Calculated properties

| Compound | Symmetry | Case | expt. | Theory | Remark | Result |
|---|---|---|---|---|---|---|
| silicon(II) sulfide | Cmc21 | under uniaxial strain of +2.25% in the [100] direction, other dimensions fixed | - | rVV10 | doubtful: the gap is so narrow that the bands may be crossed or inverted | calculated minimum direct band gap 0.158 eV |
| HgCd3Se2Te2 | P3m1 | - | - | DFT-HSE06 | - | calculated minimum direct band gap 0.547 eV; hole effective mass (harmonic mean over directions) 0.176 m₀ |
| C24H56BiI9N4 | P-1 | [010] axis strained uniaxially by +3% | unstrained C24H56BiI9N4 (P-1): optical gap 1.58 eV (absorption onset) | DFT-r2SCAN | doubtful: the cell isn't fully relaxed | calculated minimum direct band gap 2.272 eV |
| barium zirconium titanium oxide Ba4Zr3TiO12 | P4/mmm | at 8 GPa | - | HSE03 | - | calculated minimum direct band gap 3.214 eV |